{"formula": "H₄KNaPd", "sg": "I4̄m2", "xc": "DFT (r2SCAN)", "computed minimum vertical gap between the valence and conduction bands [eV]": 2.71}
{"formula": "C₂₁H₁₄N₄", "sg": "P1̄", "xc": "hybrid DFT (HSE06)", "computed minimum vertical gap between the valence and conduction bands [eV]": 4.32, "computed band gap including spin-orbit coupling [eV]": 4.28}
{"formula": "Fe₅O₁₂Ti₃", "sg": "P1", "xc": "r²SCAN+U", "computed minimum vertical gap between the valence and conduction bands [eV]": 1.19}
{"formula": "CoCs₂F₄", "sg": "I4/mmm", "xc": "r²SCAN+U", "computed minimum vertical gap between the valence and conduction bands [eV]": 3.89}
{"formula": "Cu₂PuS₅Sr₂", "sg": "C2/m", "xc": "hybrid DFT (HSE06)", "computed minimum vertical gap between the valence and conduction bands [eV]": 1.06}
{"formula": "CdNpO₆Ti", "sg": "P3̄1c", "xc": "DFT (r2SCAN)", "computed minimum vertical gap between the valence and conduction bands [eV]": 1.80, "computed band gap including spin-orbit coupling [eV]": 1.65}
{"formula": "C15H10BrClO", "sg": "P-1", "xc": "hybrid DFT (HSE06)", "computed minimum vertical gap between the valence and conduction bands [eV]": 2.89, "computed band gap including spin-orbit coupling [eV]": 2.89}
{"formula": "CeCs₂PuSe₄", "sg": "P2/m", "xc": "hybrid DFT (HSE06)", "computed minimum vertical gap between the valence and conduction bands [eV]": 2.47}
{"formula": "elpasolite F₆KRb₂Sc", "sg": "Fm3̄m", "xc": "hybrid DFT (HSE06)", "computed minimum vertical gap between the valence and conduction bands [eV]": 8.68, "computed band gap including spin-orbit coupling [eV]": 8.68}
{"formula": "AlF₈NaPb₂", "sg": "P1̄", "xc": "DFT (r2SCAN)", "computed minimum vertical gap between the valence and conduction bands [eV]": 5.35, "computed band gap including spin-orbit coupling [eV]": 4.83}
{"formula": "BaO₅Pr₂Pt", "sg": "P4/mbm", "xc": "hybrid DFT (HSE06)", "remark": "4f levels left out", "computed minimum vertical gap between the valence and conduction bands [eV]": 3.91, "computed band gap including spin-orbit coupling [eV]": 3.57, "computed minimum vertical band gap in the presence of SOC [eV]": 3.72}
{"formula": "MgHg2CdSe4", "sg": "I-42m", "xc": "GW (G0W0 from r²SCAN)", "computed minimum vertical gap between the valence and conduction bands [eV]": 1.31, "quasiparticle renormalization factor Z at the VBM": 0.75, "Z(CBM)": 0.78, "computed band gap including spin-orbit coupling [eV]": 1.21, "computed minimum vertical band gap in the presence of SOC [eV]": 1.21}
{"formula": "C₄₀H₃₄N₄", "sg": "P1̄", "xc": "hybrid DFT (HSE06)", "computed minimum vertical gap between the valence and conduction bands [eV]": 1.84, "computed band gap including spin-orbit coupling [eV]": 1.84}
{"formula": "Rb2TeI2Br4", "sg": "I4/mmm", "xc": "hybrid DFT (HSE06)", "computed minimum vertical gap between the valence and conduction bands [eV]": 2.45, "computed band gap including spin-orbit coupling [eV]": 1.81, "computed minimum vertical band gap in the presence of SOC [eV]": 2.27}
{"formula": "Br₅In₃Mn", "sg": "I4/mcm", "xc": "hybrid DFT (HSE06)", "computed minimum vertical gap between the valence and conduction bands [eV]": 2.27}
{"formula": "magnesium niobate (MgNb₂O₆)", "sg": "C2/m", "xc": "hybrid DFT (HSE06)", "computed minimum vertical gap between the valence and conduction bands [eV]": 5.51, "computed band gap including spin-orbit coupling [eV]": 5.50, "expt.": "MgNb2O6 (Pbcn): optical gap = 4.2 eV (single crystal, 15 K, optical absorption edge)"}
{"formula": "K3GdF6", "sg": "P21/c", "xc": "hybrid DFT (HSE06)", "computed minimum vertical gap between the valence and conduction bands [eV]": 8.34}
{"formula": "Ag₃Br₂F₆Ir", "sg": "C2/m", "xc": "hybrid DFT (HSE06)", "computed minimum vertical gap between the valence and conduction bands [eV]": 0.44}
{"formula": "As₃Co₈O₁₆", "sg": "C2/m", "xc": "hybrid DFT (HSE06)", "computed minimum vertical gap between the valence and conduction bands [eV]": 0.38}
{"formula": "CdCl₆Na₂Ni", "sg": "R3", "xc": "hybrid DFT (HSE06)", "computed minimum vertical gap between the valence and conduction bands [eV]": 4.26}
{"formula": "Ba2HfF8", "sg": "Cm", "xc": "hybrid DFT (HSE06)", "computed minimum vertical gap between the valence and conduction bands [eV]": 8.76, "computed band gap including spin-orbit coupling [eV]": 8.73, "computed minimum vertical band gap in the presence of SOC [eV]": 8.73}
{"formula": "C₂H₁₀Cr₂N₂O₇", "sg": "C2/c", "xc": "hybrid DFT (HSE06)", "computed minimum vertical gap between the valence and conduction bands [eV]": 4.28, "computed band gap including spin-orbit coupling [eV]": 4.23}
{"formula": "tin monosulfide (SnS)", "sg": "P2₁2₁2₁", "xc": "r²SCAN+rVV10", "computed minimum vertical gap between the valence and conduction bands [eV]": 1.59, "computed band gap including spin-orbit coupling [eV]": 1.43, "expt.": "SnS (orthorhombic, Pnma): smallest direct gap = 1.3 eV, band gap = 1.08 eV (single crystal, 300 K, indirect, optical absorption)"}
{"formula": "Bi₂Se₆SmTl₃", "sg": "C2/m", "xc": "r²SCAN+rVV10", "remark": "4f levels left out", "computed minimum vertical gap between the valence and conduction bands [eV]": 1.39}